First-principles data

With GGA-PBEsol, we obtain for Cu2Ga2SSe3 (P1) a computed smallest direct gap of 0.285 eV. In the lab, CuGaS0.5Se1.5 (alloy, I-42d) shows a band gap of 1.87 eV (experimental value quoted from Samanta).
Calculations on Ca2HfO4 (I4/mmm) with HSE yield a computed band gap of 5.11 eV.
Calculations on K2SnI6 (Fm-3m) with PET-MAD-S 1.6 (machine-learned potential) yield a formation energy of -1.13 eV/atom.
With SevenNet-0 (machine-learned potential), we obtain for Ru2CoAl3 (Cmmm) a volume of 13.1 Å³/atom.
Calculations on trigonal BaSi2 (-3% uniaxial strain along [1-100], other dimensions held) with CHGNet 0.3.0 (machine-learned potential) yield an energy relative to the unstrained cell of 5.914 meV/atom and a uniaxial stress, positive in tension of -2.461 GPa.
Calculations on USiO4 (I41/amd) with PBEsol+SOC yield a largest spin moment on one atom of 1.662 μB and a largest orbital moment on one atom, in size of 2.391 μB.
With r²SCAN, we obtain for Sr4PdAg3 (R-3m) a bulk modulus of 35 GPa.
With vdW-DF, we obtain for stibivanite-2M (Sb2VO5) (spins ferromagnetic) a formation energy of -1.79 eV/atom.